Relaxed structures from a DFT study of Ag on Nb's site in Nb2O5 (C2/c)

They can include metastable forms and reference structures, such as a clean host or a free molecule. Learned potentials proposed many of the starting structures, and made any amorphous part.

A periodic cell (AgNb47O120, charge -2, atomic moments summing to 1.9 μB), relaxed in r2SCAN with forces of up to 0.16 eV/Å left:
168
Lattice="-12.7944 0 -0.0595 -3.5454 7.3394 -10.813 -3.5454 -7.3394 -10.813" pbc="T T T"
O -7.526 0.352 -20.318
O -10.279 -0.366 -19.622
O -12.809 0.267 -19.116
O -15.65 -0.288 -18.755
O -11.762 -2.093 -18.261
O -18.156 0.353 -18.182
Nb -9.96 -1.173 -17.607
Nb -6.391 -1.194 -17.578
O -8.174 -0.46 -17.58
Nb -12.782 1.246 -17.575
Nb -16.349 1.271 -17.593
O -14.563 1.985 -17.566
O -17.374 -2.096 -16.96
O -17.376 2.815 -16.952
O -10.972 0.36 -16.929
O -7.1 -2.737 -16.415
O -13.482 -0.291 -16.395
O -7.098 2.159 -16.408
O -9.955 -2.18 -16.077
O -16.345 0.274 -16.057
O -9.944 2.713 -16.039
O -12.47 -2.838 -15.572
O -6.081 -0.378 -15.517
O -12.466 2.088 -15.538
O -8.872 -4.456 -14.902
Nb -10.659 -3.72 -14.902
Nb -7.094 -3.723 -14.877
O -15.289 -2.014 -14.928
Nb -17.065 -1.274 -14.916
Nb -13.495 -1.319 -14.866
O -8.882 0.451 -14.885
Nb -10.678 1.177 -14.873
Nb -7.1 1.171 -14.876
O -15.287 2.9 -14.895
Nb -17.073 3.627 -14.906
Nb -13.504 3.643 -14.88
O -5.298 -2.818 -14.212
O -11.691 -0.371 -14.249
O -5.291 2.075 -14.204
O -11.669 4.508 -14.232
O -14.169 -4.586 -13.823
O -7.823 -2.181 -13.723
O -14.226 0.258 -13.733
O -7.809 2.725 -13.715
O -14.171 5.152 -13.706
O -17.053 -5.166 -13.393
O -10.64 -2.753 -13.364
O -17.066 -0.292 -13.379
O -17.067 4.608 -13.37
O -10.65 2.149 -13.334
O -13.166 -2.103 -12.871
O -13.175 2.784 -12.851
O -6.785 -4.533 -12.842
O -6.799 0.352 -12.829
O -6.787 5.259 -12.825
O -16.011 -2.857 -12.25
Nb -11.381 -6.076 -12.194
Nb -7.814 -6.062 -12.177
O -9.595 -5.341 -12.208
Nb -4.974 -3.612 -12.163
Nb -11.457 -1.238 -12.202
Nb -7.858 -1.188 -12.189
O -9.63 -0.491 -12.223
Nb -14.208 1.25 -12.207
Nb -4.993 1.249 -12.163
O -16 1.972 -12.21
Nb -11.378 3.703 -12.178
Nb -7.806 3.711 -12.178
O -9.588 4.43 -12.181
Nb -14.212 6.204 -12.174
Nb -4.987 6.162 -12.154
Nb -14.295 -3.791 -12.145
O -12.383 5.231 -11.56
O -12.369 -4.533 -11.534
O -6.018 -2.09 -11.513
O -12.411 0.352 -11.532
O -6.007 2.8 -11.513
O -14.953 -5.216 -11.217
O -14.937 4.583 -11.073
O -8.537 -2.726 -11.015
O -14.923 -0.292 -11.037
O -8.529 2.154 -11.028
O -8.533 7.065 -11.025
O -11.345 -7.054 -10.66
O -4.975 -4.612 -10.636
O -11.361 -2.16 -10.638
O -4.981 0.27 -10.627
O -11.37 2.714 -10.642
O -4.977 5.155 -10.635
O -7.524 -5.252 -10.165
O -13.905 -2.837 -10.17
O -13.898 2.073 -10.161
O -13.839 6.866 -10.243
O -7.507 -0.372 -10.145
O -7.502 4.529 -10.139
Nb -5.621 -6.192 -9.484
O -10.303 -4.442 -9.483
Nb -12.092 -3.72 -9.496
Nb -8.514 -3.738 -9.489
O -3.916 -1.997 -9.467
Nb -14.915 -1.293 -9.512
Nb -5.706 -1.285 -9.478
O -10.306 0.442 -9.487
Nb -12.093 1.168 -9.497
Nb -8.524 1.171 -9.491
O -3.911 2.899 -9.458
Nb -14.915 3.627 -9.53
Nb -5.698 3.62 -9.469
O -10.314 5.364 -9.515
Nb -12.135 6.098 -9.497
Nb -8.539 6.08 -9.489
Ag -14.863 -6.159 -9.385
O -13.021 -5.244 -8.785
O -6.72 -2.819 -8.819
O -13.118 -0.373 -8.847
O -6.718 2.073 -8.826
O -13.109 4.508 -8.841
O -2.909 -4.538 -8.317
O -9.241 -2.174 -8.316
O -2.845 0.267 -8.298
O -9.239 2.729 -8.349
O -2.83 5.173 -8.309
O -12.082 -2.717 -7.96
O -12.09 2.147 -7.957
O -5.679 -5.169 -7.929
O -5.695 -0.29 -7.947
O -5.683 4.606 -7.937
O -14.604 -2.078 -7.469
O -14.612 2.8 -7.467
O -8.225 -4.549 -7.438
O -8.211 0.357 -7.448
Nb -6.39 -3.673 -6.782
Nb -2.842 -3.637 -6.77
Nb -12.796 -1.195 -6.796
Nb -9.218 -1.198 -6.782
O -11.014 -0.467 -6.785
Nb -6.407 1.25 -6.778
Nb -2.832 1.253 -6.766
O -4.62 1.978 -6.775
Nb -12.809 3.707 -6.81
Nb -9.234 3.701 -6.804
O -11.02 4.427 -6.804
O -4.63 -2.894 -6.736
O -7.433 -2.107 -6.124
O -13.827 0.355 -6.148
O -7.426 2.797 -6.143
O -9.942 2.135 -5.677
O -9.962 -2.726 -5.612
O -3.556 -0.283 -5.599
O -12.797 -2.169 -5.253
O -12.799 2.715 -5.275
O -6.393 0.265 -5.246
O -2.526 -2.804 -4.691
O -8.916 -0.363 -4.737
O -2.525 2.075 -4.716
O -5.337 -1.991 -4.061
Nb -7.136 -1.276 -4.077
Nb -3.559 -1.263 -4.06
O -11.729 0.453 -4.102
Nb -13.516 1.175 -4.105
Nb -9.952 1.209 -4.101
O -1.745 -0.363 -3.387
O -8.12 2.068 -3.445
O -4.264 0.279 -2.899
O -7.11 -0.292 -2.543
O -9.63 0.371 -2.063
O -12.454 -0.459 -1.446
O -2.47 0.361 -0.701

A periodic cell (AgNb47O120), relaxed in r2SCAN with forces of up to 0.12 eV/Å left:
168
Lattice="-12.7944 0 -0.0595 -3.5454 7.3394 -10.813 -3.5454 -7.3394 -10.813" pbc="T T T"
O -17.452 -0.376 -20.989
O -7.374 0.422 -20.316
O -10.228 -0.36 -19.645
O -12.77 0.276 -19.123
O -15.638 -0.275 -18.755
O -11.749 -2.084 -18.26
O -18.164 0.396 -18.282
Nb -9.956 -1.184 -17.593
Nb -6.399 -1.206 -17.582
O -8.169 -0.454 -17.59
Nb -12.756 1.249 -17.583
Nb -16.311 1.277 -17.591
O -14.544 2.005 -17.598
O -17.376 -2.076 -16.978
O -17.368 2.806 -16.977
O -10.971 0.356 -16.92
O -7.105 -2.729 -16.42
O -13.492 -0.286 -16.41
O -7.1 2.161 -16.428
O -9.942 -2.173 -16.061
O -16.344 0.278 -16.073
O -9.941 2.715 -16.045
O -12.465 -2.819 -15.563
O -6.072 -0.357 -15.553
O -12.465 2.09 -15.542
O -8.877 -4.448 -14.897
Nb -10.665 -3.718 -14.894
Nb -7.097 -3.724 -14.882
O -15.29 -2.005 -14.927
Nb -17.071 -1.276 -14.922
Nb -13.5 -1.299 -14.882
O -8.884 0.456 -14.88
Nb -10.674 1.182 -14.866
Nb -7.1 1.18 -14.889
O -15.278 2.898 -14.914
Nb -17.062 3.623 -14.925
Nb -13.495 3.644 -14.891
O -5.298 -2.811 -14.219
O -11.696 -0.372 -14.225
O -5.297 2.082 -14.219
O -11.686 4.533 -14.226
O -14.209 -4.645 -13.734
O -7.818 -2.177 -13.724
O -14.215 0.26 -13.736
O -7.817 2.725 -13.724
O -14.202 5.174 -13.718
O -17.057 -5.168 -13.399
O -10.653 -2.739 -13.358
O -17.065 -0.282 -13.394
O -17.066 4.604 -13.394
O -10.664 2.172 -13.34
O -13.183 2.806 -12.853
O -6.78 -4.532 -12.848
O -13.193 -2.139 -12.84
O -6.794 0.354 -12.844
O -6.786 5.248 -12.846
Nb -11.362 -6.08 -12.193
Nb -7.79 -6.073 -12.178
O -9.574 -5.351 -12.192
Nb -4.975 -3.621 -12.167
O -15.994 -2.898 -12.222
Nb -11.418 -1.208 -12.207
Nb -7.824 -1.188 -12.191
O -9.618 -0.485 -12.198
Nb -14.209 1.26 -12.213
Nb -4.989 1.26 -12.171
O -15.996 1.983 -12.222
Nb -11.394 3.731 -12.178
Nb -7.813 3.709 -12.188
O -9.598 4.436 -12.183
Nb -14.228 6.21 -12.199
Nb -4.991 6.152 -12.172
Nb -14.247 -3.746 -12.128
O -12.358 -4.534 -11.525
O -6.009 -2.086 -11.519
O -12.404 0.353 -11.542
O -6.007 2.806 -11.52
O -12.416 5.271 -11.522
O -14.94 -5.267 -11.111
O -14.928 4.627 -11.054
O -8.519 -2.737 -11.021
O -14.922 -0.286 -11.05
O -8.527 2.162 -11.029
O -8.515 7.061 -11.024
O -11.35 -7.056 -10.657
O -11.377 2.728 -10.656
O -4.96 -4.613 -10.636
O -11.358 -2.156 -10.634
O -4.978 0.277 -10.637
O -4.971 5.169 -10.636
O -13.895 -2.833 -10.153
O -13.895 2.079 -10.173
O -7.465 -5.263 -10.143
O -7.502 -0.368 -10.147
O -7.496 4.53 -10.144
Nb -5.584 -6.18 -9.476
O -10.285 -4.448 -9.483
Nb -12.049 -3.687 -9.522
Nb -8.484 -3.739 -9.495
O -3.909 -1.992 -9.466
Nb -14.915 -1.275 -9.521
Nb -5.696 -1.27 -9.477
O -10.303 0.454 -9.495
Nb -12.089 1.174 -9.501
Nb -8.517 1.178 -9.494
O -3.903 2.905 -9.47
Nb -14.908 3.627 -9.535
Nb -5.691 3.624 -9.474
O -10.307 5.377 -9.493
Nb -12.106 6.1 -9.49
Nb -8.509 6.08 -9.49
Ag -14.812 -6.113 -9.347
O -13.111 -0.371 -8.85
O -13.062 -5.274 -8.841
O -6.704 -2.817 -8.817
O -6.714 2.082 -8.825
O -13.114 4.533 -8.848
O -2.859 -4.586 -8.36
O -9.222 -2.187 -8.321
O -2.837 0.271 -8.301
O -9.237 2.725 -8.334
O -2.85 5.17 -8.304
O -12.082 -2.736 -7.962
O -12.087 2.164 -7.969
O -5.656 -5.174 -7.944
O -5.687 -0.281 -7.945
O -5.684 4.61 -7.939
O -14.604 -2.09 -7.471
O -8.206 0.357 -7.45
O -14.608 2.81 -7.48
O -8.19 -4.551 -7.436
Nb -6.398 -3.652 -6.772
Nb -2.832 -3.631 -6.77
O -4.607 -2.909 -6.776
Nb -12.796 -1.184 -6.804
Nb -9.219 -1.192 -6.797
O -11.01 -0.467 -6.805
Nb -6.405 1.261 -6.778
Nb -2.831 1.266 -6.773
O -4.618 1.987 -6.777
Nb -12.803 3.714 -6.812
Nb -9.231 3.708 -6.798
O -11.016 4.436 -6.803
O -13.825 0.358 -6.159
O -7.418 -2.1 -6.124
O -7.426 2.806 -6.131
O -9.948 -2.723 -5.618
O -3.557 -0.279 -5.609
O -9.945 2.167 -5.638
O -12.795 -2.172 -5.271
O -12.805 2.724 -5.28
O -6.395 0.274 -5.246
O -2.53 -2.819 -4.753
O -8.914 -0.362 -4.749
O -2.527 2.08 -4.726
O -5.331 -1.993 -4.08
Nb -7.121 -1.266 -4.078
Nb -3.551 -1.262 -4.077
O -11.728 0.454 -4.117
Nb -13.514 1.176 -4.112
Nb -9.944 1.187 -4.098
O -1.746 -0.368 -3.41
O -8.132 2.08 -3.431
O -4.254 0.273 -2.902
O -7.092 -0.283 -2.545
O -9.613 0.361 -2.062
O -12.467 -0.449 -1.464
O -2.442 0.362 -0.698

A periodic cell (AgNb47O120, charge +2, atomic moments summing to 1.8 μB), relaxed in r2SCAN with forces of up to 0.11 eV/Å left:
168
Lattice="-12.7944 0 -0.0595 -3.5454 7.3394 -10.813 -3.5454 -7.3394 -10.813" pbc="T T T"
O -17.4 -0.383 -20.98
O -10.219 -0.358 -19.652
O -12.741 0.309 -19.169
O -15.624 -0.281 -18.72
O -11.747 -2.058 -18.272
O -18.09 0.343 -18.046
Nb -9.926 -1.173 -17.594
O -8.137 -0.433 -17.642
Nb -12.723 1.294 -17.634
O -14.506 2.033 -17.593
Nb -6.374 -1.21 -17.529
Nb -16.261 1.26 -17.508
O -10.957 0.382 -16.952
O -17.334 2.812 -16.957
O -17.351 -2.097 -16.914
O -13.512 -0.255 -16.511
O -7.106 -2.728 -16.397
O -7.071 2.154 -16.43
O -9.93 -2.143 -16.054
O -9.932 2.753 -16.065
O -16.274 0.289 -15.968
O -12.46 -2.758 -15.564
O -12.449 2.098 -15.574
O -6.056 -0.376 -15.476
Nb -13.494 -1.201 -14.966
O -8.896 -4.419 -14.871
Nb -10.681 -3.683 -14.883
Nb -7.108 -3.722 -14.86
O -15.254 -1.991 -14.86
Nb -17.049 -1.269 -14.879
O -8.867 0.466 -14.894
Nb -10.642 1.219 -14.903
Nb -7.078 1.187 -14.881
O -15.262 2.911 -14.922
Nb -17.048 3.622 -14.923
Nb -13.471 3.635 -14.923
O -5.288 -2.823 -14.179
O -11.68 -0.335 -14.245
O -5.272 2.078 -14.209
O -11.68 4.55 -14.245
O -14.195 0.321 -13.774
O -14.183 5.166 -13.756
O -7.8 -2.143 -13.716
O -7.805 2.731 -13.727
O -14.249 -4.634 -13.646
O -17.091 -5.177 -13.37
O -10.664 -2.675 -13.358
O -10.645 2.19 -13.363
O -17.089 4.59 -13.384
O -17.055 -0.306 -13.33
O -13.182 -2.005 -12.924
O -13.168 2.822 -12.868
O -6.808 5.263 -12.856
O -6.818 -4.529 -12.816
O -6.771 0.394 -12.826
Nb -11.4 -6.1 -12.176
Nb -7.86 -6.097 -12.241
O -9.635 -5.331 -12.206
Nb -5.003 -3.596 -12.18
Nb -14.092 -3.468 -12.237
Nb -7.762 -1.151 -12.191
Nb -11.308 -1.089 -12.231
O -9.556 -0.387 -12.166
Nb -14.189 1.284 -12.222
Nb -4.965 1.289 -12.156
O -15.976 2.003 -12.217
Nb -11.379 3.729 -12.183
Nb -7.82 3.7 -12.186
O -9.589 4.451 -12.191
Nb -14.209 6.144 -12.221
Nb -5.051 6.128 -12.19
O -15.964 -3.039 -12.095
O -12.386 0.388 -11.562
O -12.589 -4.614 -11.473
O -5.99 -2.036 -11.521
O -5.995 2.83 -11.512
O -12.401 5.268 -11.526
O -16.133 -5.997 -11.057
O -14.896 -0.299 -11.073
O -8.526 -2.678 -11.027
O -8.526 2.18 -11.018
O -14.919 4.622 -11.048
O -8.507 7.074 -11.032
O -11.43 -2.165 -10.733
O -11.366 2.736 -10.656
O -11.339 -7.045 -10.631
O -5.086 -4.53 -10.598
O -4.969 0.318 -10.607
O -4.979 5.214 -10.619
O -13.962 -2.882 -10.171
O -13.891 2.093 -10.168
O -7.604 -5.229 -10.094
O -7.491 -0.335 -10.123
O -7.494 4.539 -10.145
O -3.718 -6.675 -9.96
Nb -5.983 -6.021 -9.51
O -10.314 -4.389 -9.516
Nb -12.088 -3.648 -9.512
O -3.91 -1.963 -9.451
Nb -14.927 -1.24 -9.512
Nb -5.688 -1.212 -9.452
O -10.306 0.468 -9.497
Nb -12.094 1.2 -9.49
Nb -8.526 1.203 -9.476
Nb -14.905 3.645 -9.507
Nb -5.692 3.636 -9.466
O -10.31 5.358 -9.506
Nb -12.116 6.097 -9.459
Nb -8.541 6.059 -9.498
Nb -8.593 -3.531 -9.424
O -3.9 2.93 -9.45
Ag -14.663 -6.148 -9.252
O -13.114 -0.361 -8.862
O -12.964 -5.258 -8.751
O -6.713 -2.774 -8.811
O -6.715 2.103 -8.805
O -13.095 4.524 -8.827
O -2.789 -4.629 -8.345
O -9.276 -2.076 -8.314
O -2.84 0.301 -8.313
O -9.243 2.743 -8.315
O -2.799 5.223 -8.303
O -12.07 -2.682 -7.974
O -5.678 -5.18 -7.937
O -5.69 -0.257 -7.905
O -12.085 2.162 -7.946
O -5.678 4.621 -7.93
O -8.188 -4.478 -7.456
O -14.598 -2.087 -7.478
O -14.609 2.827 -7.462
O -8.217 0.398 -7.42
Nb -2.8 -3.656 -6.771
Nb -6.395 -3.573 -6.77
O -4.58 -2.921 -6.795
Nb -12.825 -1.163 -6.793
O -11.031 -0.411 -6.783
Nb -6.407 1.3 -6.752
Nb -2.84 1.287 -6.769
O -4.621 2.018 -6.755
Nb -12.796 3.713 -6.78
Nb -9.229 3.741 -6.789
O -11.016 4.456 -6.78
Nb -9.258 -1.096 -6.722
O -13.841 0.375 -6.155
O -7.42 -2.05 -6.115
O -7.435 2.839 -6.106
O -9.941 -2.698 -5.635
O -3.567 -0.284 -5.637
O -9.957 2.219 -5.591
O -12.801 -2.149 -5.263
O -6.413 0.313 -5.218
O -12.804 2.722 -5.249
O -2.524 -2.823 -4.756
O -8.936 -0.327 -4.74
O -2.541 2.087 -4.715
O -5.345 -1.983 -4.089
Nb -3.547 -1.276 -4.115
Nb -7.117 -1.245 -4.069
O -11.739 0.474 -4.107
Nb -13.53 1.184 -4.099
Nb -9.969 1.228 -4.063
O -1.783 -0.363 -3.43
O -8.168 2.136 -3.396
O -4.313 0.285 -2.96
O -7.137 -0.268 -2.518
O -9.653 0.367 -2.044
O -12.469 -0.541 -1.536
O -2.461 0.394 -0.722

A periodic cell (AgNb47O120, charge +4, atomic moments summing to 1.8 μB), relaxed in r2SCAN with forces of up to 0.11 eV/Å left:
168
Lattice="-12.7944 0 -0.0595 -3.5454 7.3394 -10.813 -3.5454 -7.3394 -10.813" pbc="T T T"
O -7.553 0.291 -20.343
O -10.302 -0.427 -19.605
O -12.806 0.29 -19.182
O -15.888 -0.228 -18.755
O -11.806 -2.107 -18.294
O -18.457 0.641 -17.961
O -6.673 1.634 -17.881
Nb -16.248 1.418 -17.712
Nb -9.977 -1.24 -17.603
O -8.21 -0.498 -17.582
Nb -12.707 1.233 -17.643
O -14.511 2.072 -17.62
Nb -6.497 -1.389 -17.494
O -17.385 -2.02 -17.009
O -10.994 0.339 -16.967
O -17.355 2.872 -16.933
O -13.55 -0.257 -16.524
O -7.058 2.059 -16.515
O -7.184 -2.821 -16.428
O -16.339 0.394 -16.115
O -9.886 2.69 -16.111
O -9.961 -2.197 -16.049
O -12.489 -2.79 -15.583
O -12.422 2.082 -15.575
O -6.126 -0.398 -15.52
Nb -16.961 -1.087 -15.064
O -15.264 -1.971 -14.964
Nb -13.487 -1.203 -14.977
O -8.955 -4.499 -14.9
Nb -10.759 -3.692 -14.901
O -8.856 0.448 -14.907
Nb -10.678 1.223 -14.907
O -15.215 2.869 -14.871
Nb -16.949 3.607 -14.864
Nb -13.427 3.666 -14.911
Nb -7.218 -3.835 -14.837
Nb -7.094 1.038 -14.672
O -5.25 -2.767 -14.309
O -11.677 -0.362 -14.261
O -11.641 4.518 -14.251
O -5.263 2.096 -14.221
O -14.193 0.293 -13.783
O -7.782 2.756 -13.821
O -14.169 5.14 -13.758
O -7.782 -2.204 -13.71
O -14.259 -4.671 -13.628
O -10.673 -2.716 -13.366
O -17.067 -0.264 -13.427
O -10.612 2.152 -13.358
O -17.027 4.639 -13.366
O -17.05 -5.179 -13.346
O -6.768 -4.505 -12.859
O -13.185 -2.064 -12.943
O -13.118 2.79 -12.861
O -6.788 0.337 -12.846
O -6.783 5.287 -12.831
Nb -4.956 -3.425 -12.549
O -15.993 -2.851 -12.292
Nb -11.415 -6.129 -12.177
O -9.629 -5.312 -12.155
Nb -14.129 -3.498 -12.238
Nb -11.323 -1.136 -12.224
O -9.551 -0.434 -12.189
Nb -14.152 1.272 -12.235
Nb -4.909 1.281 -12.163
O -15.947 2.007 -12.21
Nb -11.345 3.705 -12.163
Nb -7.78 3.704 -12.233
O -9.551 4.429 -12.199
Nb -14.217 6.131 -12.196
Nb -7.862 -6.006 -12.063
Nb -7.821 -1.276 -12.127
Nb -4.96 6.178 -12.148
O -12.384 0.355 -11.56
O -12.595 -4.624 -11.479
O -5.976 -2.148 -11.508
O -5.994 2.79 -11.547
O -12.362 5.225 -11.548
O -14.905 -0.29 -11.099
O -8.504 2.14 -11.08
O -14.932 4.543 -11.089
O -8.564 -2.746 -11.041
O -8.5 7.095 -11.008
O -11.421 -2.196 -10.737
O -4.954 0.263 -10.654
O -11.366 -7.035 -10.618
O -4.504 -4.608 -10.62
O -11.342 2.71 -10.637
O -5.002 5.155 -10.642
O -16.005 -4.553 -10.42
O -13.839 6.81 -10.264
O -7.396 -5.169 -10.197
O -13.949 -2.841 -10.193
O -7.474 -0.384 -10.173
O -13.878 2.057 -10.167
O -7.522 4.506 -10.171
Ag -14.916 -6.191 -9.668
Nb -5.681 -6.344 -9.48
O -10.315 -4.425 -9.505
Nb -12.113 -3.686 -9.505
Nb -8.532 -3.711 -9.46
O -3.883 -1.987 -9.478
Nb -5.67 -1.255 -9.46
Nb -14.918 -1.22 -9.54
O -10.296 0.432 -9.509
Nb -12.07 1.184 -9.479
Nb -8.51 1.176 -9.535
O -3.921 2.886 -9.461
Nb -14.922 3.591 -9.54
Nb -5.702 3.608 -9.488
O -10.357 5.365 -9.53
Nb -8.582 6.001 -9.505
Nb -12.202 6.074 -9.492
O -13.189 -5.153 -8.769
O -6.709 -2.791 -8.842
O -13.099 -0.376 -8.834
O -6.726 2.064 -8.84
O -13.117 4.48 -8.842
O -9.233 -2.164 -8.356
O -9.261 2.695 -8.36
O -2.832 0.286 -8.313
O -2.814 5.183 -8.317
O -5.645 -5.157 -8.027
O -12.071 -2.686 -7.982
O -5.658 -0.28 -7.929
O -12.083 2.138 -7.923
O -5.709 4.569 -7.935
O -8.173 -4.538 -7.492
O -14.602 -2.112 -7.513
O -8.188 0.346 -7.467
O -14.621 2.803 -7.456
Nb -6.348 -3.693 -6.853
O -4.503 -3.004 -6.884
Nb -9.149 -1.205 -6.799
Nb -12.721 -1.137 -6.793
Nb -6.408 1.271 -6.78
Nb -2.83 1.25 -6.763
O -4.613 1.972 -6.752
Nb -12.814 3.699 -6.808
Nb -9.263 3.666 -6.823
O -11.043 4.432 -6.824
O -10.961 -0.458 -6.748
Nb -2.721 -3.385 -6.418
O -7.385 -2.121 -6.147
O -13.813 0.363 -6.138
O -7.462 2.795 -6.137
O -9.925 -2.742 -5.655
O -3.532 -0.315 -5.603
O -9.982 2.185 -5.592
O -12.828 -2.18 -5.28
O -6.399 0.272 -5.25
O -12.84 2.752 -5.242
O -8.911 -0.358 -4.743
O -2.557 2.066 -4.685
O -2.577 -2.789 -4.649
O -5.316 -1.981 -4.059
Nb -7.106 -1.259 -4.084
O -11.741 0.442 -4.097
Nb -13.497 1.183 -4.101
Nb -9.946 1.166 -4.077
Nb -3.626 -1.068 -3.94
O -1.74 -0.348 -3.375
O -8.192 2.106 -3.4
O -4.308 0.393 -2.89
O -7.113 -0.27 -2.532
O -9.636 0.335 -2.045
O -12.429 -0.432 -1.416
O -2.438 0.424 -0.702

A periodic cell (AgNb47O120, charge -3, atomic moments summing to 1 μB), relaxed in r2SCAN:
168
Lattice="-12.7944 0 -0.0595 -3.5454 7.3394 -10.813 -3.5454 -7.3394 -10.813" pbc="T T T"
O -7.704 0.195 -20.298
O -10.352 -0.361 -19.592
O -12.856 0.263 -19.11
O -15.645 -0.292 -18.743
O -11.775 -2.099 -18.255
O -18.154 0.359 -18.193
Nb -9.964 -1.162 -17.617
Nb -6.383 -1.171 -17.586
O -8.179 -0.463 -17.558
Nb -12.777 1.245 -17.574
Nb -16.338 1.283 -17.601
O -14.548 1.983 -17.494
O -17.377 -2.095 -16.962
O -10.972 0.367 -16.927
O -17.373 2.82 -16.94
O -7.098 -2.731 -16.421
O -13.471 -0.299 -16.393
O -7.093 2.159 -16.409
O -9.972 -2.181 -16.087
O -16.356 0.269 -16.056
O -9.945 2.721 -16.027
O -12.474 -2.845 -15.571
O -6.087 -0.377 -15.516
O -12.461 2.091 -15.528
O -8.867 -4.45 -14.908
Nb -10.651 -3.714 -14.906
Nb -7.087 -3.706 -14.883
O -15.289 -2.012 -14.928
Nb -17.059 -1.259 -14.923
Nb -13.49 -1.322 -14.866
O -8.879 0.456 -14.888
Nb -10.676 1.184 -14.874
Nb -7.099 1.174 -14.876
O -15.291 2.905 -14.88
Nb -17.078 3.639 -14.9
Nb -13.509 3.642 -14.88
O -11.688 -0.362 -14.263
O -5.295 -2.813 -14.213
O -5.29 2.079 -14.2
O -11.662 4.501 -14.237
O -14.154 -4.574 -13.832
O -7.821 -2.176 -13.726
O -14.228 0.26 -13.731
O -7.806 2.729 -13.713
O -14.161 5.15 -13.71
O -17.057 -5.16 -13.4
O -10.63 -2.744 -13.371
O -17.063 -0.289 -13.377
O -17.07 4.62 -13.365
O -10.644 2.142 -13.326
O -13.153 -2.081 -12.879
O -6.79 -4.531 -12.844
O -6.796 0.356 -12.829
O -13.172 2.781 -12.85
O -6.791 5.263 -12.824
Nb -11.386 -6.077 -12.195
Nb -7.83 -6.052 -12.19
O -9.609 -5.332 -12.228
Nb -4.976 -3.608 -12.162
O -16.013 -2.851 -12.242
Nb -11.459 -1.231 -12.204
Nb -7.866 -1.182 -12.188
O -9.62 -0.471 -12.241
Nb -4.994 1.248 -12.165
Nb -14.207 1.252 -12.206
O -16.001 1.972 -12.205
Nb -11.372 3.698 -12.181
Nb -7.803 3.716 -12.176
O -9.583 4.43 -12.186
Nb -14.207 6.202 -12.17
Nb -14.303 -3.808 -12.13
Nb -4.989 6.178 -12.143
O -12.372 5.22 -11.579
O -12.364 -4.523 -11.526
O -6.007 -2.085 -11.511
O -12.409 0.365 -11.53
O -6.013 2.794 -11.511
O -14.961 -5.235 -11.242
O -14.943 4.574 -11.08
O -8.527 -2.709 -11.016
O -14.917 -0.288 -11.029
O -8.532 2.156 -11.026
O -8.551 7.067 -11.033
O -11.341 -7.049 -10.658
O -4.988 5.127 -10.655
O -4.973 -4.621 -10.64
O -11.322 -2.127 -10.644
O -4.978 0.275 -10.625
O -11.366 2.717 -10.636
O -13.813 6.834 -10.265
O -7.566 -5.249 -10.188
O -13.895 -2.831 -10.175
O -13.898 2.079 -10.157
O -7.503 -0.364 -10.147
O -7.509 4.529 -10.14
Nb -5.652 -6.192 -9.496
O -10.288 -4.425 -9.494
Nb -12.091 -3.713 -9.486
Nb -8.514 -3.731 -9.487
O -3.912 -1.99 -9.466
Nb -14.91 -1.29 -9.503
Nb -5.704 -1.283 -9.48
O -10.304 0.444 -9.484
Nb -12.091 1.175 -9.498
Nb -8.524 1.174 -9.489
O -3.915 2.898 -9.453
Nb -14.92 3.632 -9.528
Nb -5.702 3.622 -9.472
O -10.32 5.353 -9.519
Nb -12.134 6.101 -9.49
Nb -8.548 6.089 -9.492
Ag -14.897 -6.209 -9.428
O -6.714 -2.812 -8.816
O -13.121 -0.356 -8.847
O -6.718 2.075 -8.826
O -13.109 4.502 -8.841
O -12.895 -5.194 -8.698
O -2.902 -4.521 -8.334
O -9.239 -2.158 -8.317
O -2.849 0.269 -8.299
O -9.239 2.727 -8.349
O -2.825 5.168 -8.305
O -12.057 -2.659 -7.969
O -12.087 2.149 -7.954
O -5.676 -5.174 -7.9
O -5.692 -0.286 -7.949
O -5.688 4.617 -7.945
O -14.593 -2.071 -7.472
O -14.611 2.796 -7.466
O -8.231 -4.547 -7.445
O -8.205 0.361 -7.448
Nb -6.365 -3.691 -6.79
Nb -2.828 -3.647 -6.79
Nb -12.775 -1.191 -6.795
Nb -9.203 -1.202 -6.775
O -10.999 -0.453 -6.762
Nb -6.404 1.25 -6.777
Nb -2.829 1.25 -6.763
O -4.618 1.979 -6.776
Nb -12.812 3.71 -6.81
Nb -9.236 3.702 -6.803
O -11.022 4.425 -6.802
O -4.623 -2.888 -6.73
O -7.433 -2.105 -6.124
O -13.825 0.361 -6.149
O -7.427 2.793 -6.146
O -9.946 2.131 -5.685
O -9.964 -2.727 -5.612
O -3.552 -0.283 -5.601
O -12.8 2.72 -5.275
O -12.791 -2.165 -5.248
O -6.386 0.266 -5.247
O -2.523 -2.796 -4.674
O -8.909 -0.359 -4.73
O -2.526 2.08 -4.718
O -5.336 -1.992 -4.06
Nb -7.139 -1.282 -4.081
Nb -3.561 -1.265 -4.059
O -11.731 0.458 -4.095
Nb -13.519 1.175 -4.109
Nb -9.952 1.22 -4.102
O -8.115 2.07 -3.45
O -1.747 -0.359 -3.381
O -4.271 0.281 -2.91
O -7.116 -0.297 -2.545
O -9.63 0.375 -2.064
O -12.453 -0.458 -1.44
O -2.5 0.362 -0.713
